Simulation summary

Q: What does PBEsol give for hexagonal ZrPt3 in P6_3/mmc, no. 194 (on the lattice of ZrNi3) (remark: doubtful)?
A: The density of states within about 0.2 eV of the Fermi energy is 0.098 states/eV per atom.

Q: What does LDA give for CsCl-type cobalt aluminide (+1.5% biaxial strain in the (111) plane)?
A: The density of states within about 0.2 eV of the Fermi energy is 0.455 states/eV per atom, the average electron speed at the Fermi level is 3.139 10⁵ m/s, the E(ε) − E(0) is 6.968 meV atom⁻¹ and the mean biaxial stress (tension positive) is 6.755 GPa.

Task: estimate the revTPSS result for LiPdGa2 in Fm-3m.
Answer: density of states within about 0.2 eV of the Fermi energy 0.220 states/eV per atom and average electron speed at the Fermi level 10.82 10⁵ m/s

Task: estimate the LDA result for CsCl-type TaMo.
Answer: density of states within about 0.2 eV of the Fermi energy 0.549 states/eV per atom, average electron speed at the Fermi level 8.567 10⁵ m/s, G_H 93.78 GPa, Hill Young's modulus E_H 250.8 GPa, elastic constant C11 429.9 GPa and elastic constant C12 170.9 GPa

Task: estimate the PBEsol result for tetragonal WRuRhAl in P4mm, no. 99.
Answer: density of states within about 0.2 eV of the Fermi energy 0.592 states/eV per atom, average electron speed at the Fermi level 5.307 10⁵ m/s, G_H 133.2 GPa, Hill Young's modulus E_H 341.9 GPa, elastic constant C11 473.8 GPa and elastic constant C12 111.2 GPa

Q: What does r2SCAN give for rock salt zirconium nitride?
A: The density of states within about 0.2 eV of the Fermi energy is 0.326 states/eV per atom and the average electron speed at the Fermi level is 10.41 10⁵ m/s.

Q: What does PBEsol give for LaCu2 in P6/mmm (+2.4% uniaxial strain along [0001], other dimensions held)?
A: The density of states within about 0.2 eV of the Fermi energy is 0.606 states/eV per atom, the average electron speed at the Fermi level is 5.442 10⁵ m/s, the isotropically averaged Drude plasma energy is 5.171 eV, the intraband plasma energy for polarisation parallel to the basal plane is 5.588 eV, the Drude ħω_p (c-axis component) is 4.215 eV and the orientationally averaged ρλ figure of merit is 11.18 10⁻¹⁶ Ω m².

Q: What does PBE give for trigonal TiRuCN in P3m1, no. 156 (on the lattice of TiHfCN)?
A: The density of states within about 0.2 eV of the Fermi energy is 0.582 states/eV per atom and the average electron speed at the Fermi level is 3.169 10⁵ m/s.

Task: estimate the PBEsol result for shandite-type Ni3Sn2S2 in R-3m, no. 166 (+1.5% biaxial strain in the (0001) plane).
Answer: density of states within about 0.2 eV of the Fermi energy 0.492 states/eV per atom, E(ε) − E(0) 2.983 meV atom⁻¹ and mean biaxial stress (tension positive) 1.978 GPa

As measured, unstrained Cu (Fm-3m) has a plasma energy of 8.8 eV (Drude fit to optical data) and a plasma energy of 9.04 eV (unscreened Drude value).
Task: estimate the RPBE result for Cu (copper) (+2.25% biaxial strain in the (001) plane, other dimensions held).
Answer: density of states within about 0.2 eV of the Fermi energy 0.307 states/eV per atom, average electron speed at the Fermi level 11.06 10⁵ m/s, isotropically averaged Drude plasma energy 8.797 eV, intraband plasma energy for polarisation parallel to the basal plane 8.806 eV, Drude ħω_p (c-axis component) 8.781 eV and orientationally averaged ρλ figure of merit 7.132 10⁻¹⁶ Ω m²

Task: estimate the LDA result for hexagonal PtGe (platinum monogermanide) in P6_3/mmc, no. 194.
Answer: density of states within about 0.2 eV of the Fermi energy 0.442 states/eV per atom and average electron speed at the Fermi level 7.774 10⁵ m/s

Task: estimate the r2SCAN result for cubic YB6 (yttrium hexaboride) in Pm-3m, no. 221 (at 7.5 GPa).
Answer: density of states within about 0.2 eV of the Fermi energy 0.113 states/eV per atom